First-principles data

formula  symmetry  experiment  method  average volume per atom [A^3/atom]
As2Te3  No. 62  As2Te3 (C2/m): volume 28.47 Å³/atom (diffraction)  r2SCAN+D3(BJ)  30.7